{"compound": "zinc-blende GaSb", "system": "silver-for-gallium substitution, Ag doping level: 3.7%", "measured": "undoped GaSb (zincblende, F-43m): band gap = 0.81 eV (4 K)", "method": "DD-RSH-CAM", "calculated widest DOS gap near the Fermi level E_F [eV]": 0.224, "highest spin moment of any atom [μ_B]": 0.185}
{"compound": "Mo3Al8", "space_group": "C2/m", "system": "Si substituting for Al (site 2 of 4), 1 in 24", "method": "PBEsol", "energy of substitution [eV]": 0.14}